DFT results

We ran PBE+D3(BJ)+SOC on CdZnBr$_2$I$_2$ (Pmm2, orthorhombic) and found that its energy of formation is -0.97 eV per atom.
We ran rev-vdW-DF2 on Ge2As2Te5 (P-3m1) (-1.2% biaxial strain in the (0001) plane) and found that its calculated smallest direct gap is 0.270 eV.
We ran PBEsol on Mg$_2$AgLi (Fm$\bar{3}$m, cubic) (at a pressure of 8 GPa) (remark: without LO-TO splitting) and found that its top optical phonon is 391 cm⁻¹.
When LiMgF2 (P4/mmm) (at 10 GPa) is calculated with PBEsol, the density of states within about 0.2 eV of the Fermi level is 0.208 states/eV per atom, the mean Fermi velocity is 4.529 10⁵ m/s, the shear modulus (Hill average) is 23.99 GPa, the Young's modulus (Hill average) is 65.94 GPa, the elastic constant C11 is 217.9 GPa and the elastic constant C12 is 77.54 GPa.
We ran LDA on BaSrNb$_2$O$_6$ (Fm$\bar{3}$m, cubic) and found that its volume is 12.9 Å³ per atom.
When β-lithium gallate ((010)-plane biaxial strain: +1%, cell clamped out of plane) is calculated with PBE, the mean electron mass is 0.40 electron masses.
When orthorhombic lanthanum dititanate (Cmc2$_1$, orthorhombic) (-2.4% uniaxial strain parallel to [010]) is calculated with PBEsol, the longest distance from O to its first shell of neighbours is 1.986 Å and the mean transverse strain is 0.464 %.
We ran LDA on CdPbSTe (R3m, rhombohedral) (remark: doubtful: the gap is so narrow that the bands may be crossed or inverted) and found that its calculated band gap is 0.06 eV.
As measured, unstrained TiN (cubic (fcc), Fm-3m) has a density of 5.4 g/cm³. We ran PBEsol on rock salt titanium nitride (Fm$\bar{3}$m, cubic) ((001)-plane biaxial strain: +1.5%) and found that its density is 5.400 g/cm³, its mean distance to the nearest neighbour is 2.089 Å, its shortest distance from Ti to its first shell of neighbours is 2.089 Å, its longest distance from Ti to its first shell of neighbours is 2.134 Å and its strain normal to the (001) plane is -0.612 %.
We ran HSE06@PBE on LaBiAl$_2$O$_6$ (Fm$\bar{3}$m, cubic) and found that its calculated smallest direct gap is 3.808 eV.
Experimentally, unstrained BaFeO3 (cubic perovskite, Pm-3m) has a saturation moment per atom of 0.7 μB (powder, in a saturating field, magnetisation). When BaFeO$_3$ (Pm$\bar{3}$m, cubic) (same cell size and shape as SrFeO$_3$) is calculated with PBE, the net moment is 0.70 μB per atom.
When ZrWSe5 (I4mm) (at 6 GPa) is calculated with PBE, the density is 6.220 g/cm³, the mean distance to the nearest neighbour is 2.452 Å, the shortest distance from Zr to its first shell of neighbours is 2.647 Å, the longest distance from Zr to its first shell of neighbours is 2.689 Å and the change in volume is -37.95 %.
When CoCu (Pmmn, orthorhombic) (same cell size and shape as PtCu) is calculated with PBEsol (remark: doubtful), the mean Fermi velocity is 2.713 10⁵ m/s.
When Ti$_3$CN$_2$ (Immm, orthorhombic) ((001)-plane biaxial strain: -2.4%) is calculated with LDA (VWN), the calculated band gap is 0.00 eV.
We ran PET-OMAD-S (machine-learned potential) on W$_3$MoO$_{12}$ (I4mm, tetragonal) ((001)-plane biaxial strain: -3%) and found that its volume is 13.6 Å³ per atom.
When FePtPd$_2$ (Fm$\bar{3}$m, cubic) is calculated with MACE-MPA-0 (machine-learned potential), the energy of formation is -0.01 eV per atom.
We ran r2SCAN on In2GaAlO6 (Cm) (+2% biaxial strain in the (001) plane) and found that its hole mass (harmonic mean over directions) is 2.420 m_e, its energy relative to the unstrained cell is 6.385 meV/atom and its mean in-plane stress, positive in tension is 4.509 GPa.
We ran CHGNet 0.3.0 (machine-learned potential) on Pb$_3$Zr$_2$SnO$_9$ (P4/mmm, tetragonal) (at a pressure of 3 GPa) and found that its volume is 14.4 Å³ per atom.
We ran GFN1-xTB (tight binding) on brookite titanium dioxide (shear strain of +1.8% between the [010] and [001] directions) and found that its energy relative to the unstrained cell is 0.597 meV/atom and its shear stress is 1.103 GPa.
Experimentally, CoFe (Pm-3m) has a net moment of 2.42 μB/atom (at room temperature, by vibrating sample magnetometry, on an annealed powder). When CoFe (R$\bar{3}$m, rhombohedral) is calculated with r2SCAN, the net moment is 2.24 μB per atom.
We ran MACE-MPA-0 (machine-learned potential) on WReS$_2$Se$_2$ (P$\bar{6}$m2, hexagonal) (remark: doubtful: it includes the strain energy of another functional's geometry) and found that its energy of formation is -0.44 eV per atom.
In experiments on unstrained Nb2N (β, P-31m), a = 5.267, c = 4.988 Å. In experiments on unstrained Nb2N (β, hexagonal close-packed, P63/mmc), the density is 8.32 g/cm³. We ran PBEsol on β-diniobium nitride (P$\bar{3}$1m, trigonal) ((0001)-plane biaxial strain: +1.2%) and found that its lattice constant a is 5.326 Å, its lattice constant c is 4.899 Å, its density is 8.271 g/cm³, its mean distance to the nearest neighbour is 2.156 Å, its shortest distance from N to its first shell of neighbours is 2.155 Å and its longest distance from N to its first shell of neighbours is 2.159 Å.
When MnCo (Pm$\bar{3}$m, cubic) is calculated with SCAN, the volume is 11.4 Å³ per atom.
When CdCu$_3$SnSiO$_8$ (R3m, rhombohedral) is calculated with PBEsol (remark: without LO-TO splitting), the top optical phonon is 962 cm⁻¹.